Crystal, Space group, Case, Theory, Remark, Result, experiment
tetragonal ordered Sc0.5In0.5N, No. 123, at 3 GPa, PBEsol, doubtful, hole effective mass (harmonic mean over directions) 0.509 m_0, -
gamma-TiAl, P4/mmm, at 20 GPa, vdW-DF-cx, -, N(E) within ~0.2 eV of EF 0.834 states/eV per atom; ⟨vF⟩ 3.969 10⁵ m/s; isotropically averaged Drude plasma energy 5.415 eV; free-carrier plasma energy in the ab plane 5.566 eV; c-axis unscreened plasma energy 5.100 eV; direction-averaged resistivity scaling figure of merit (ρ0λ) 7.750 10⁻¹⁶ Ω m², -
TiRu2Al, P4/mmm, -, BLYP, doubtful: it includes the strain energy of another functional's geometry, formation energy from the elements -0.74 eV per atom, -
WTaC2, Imm2, -, r2SCAN, -, mean atomic volume 10.9 Å3/atom, -
aluminum antimonide (AlSb), -, -, PBEsol, -, B0 54 GPa, bulk modulus 58.17 GPa
tetragonal dihafnium silicide (Hf2Si), No. 140, fixed Hf2Ge cell, PBEsol, -, resistivity ρ at 300 K 25.8 μΩ cm, -
tetragonal TiRu3, No. 139, -, PBEsol, -, formation energy from the elements -0.15 eV per atom, -
wurtzite boron phosphide, -, -, PET-OMat-S (machine-learned potential), -, average lattice thermal conductivity at 300 K 358.3 W/(m·K); phonon thermal conductivity perpendicular to the c-axis at 300 K 378.6 W/(m·K); κph ∥ c at 300 K 317.7 W/(m·K); lattice thermal conductivity (κxx + κyy + κzz)/3 at 300 K with one isotope per element 389.7 W/(m·K), "BP (F-43m): thermal conductivity 350 W/(m K) (300 K); BP (cubic, F-43m): thermal conductivity 500 W/(m K) (298 K)"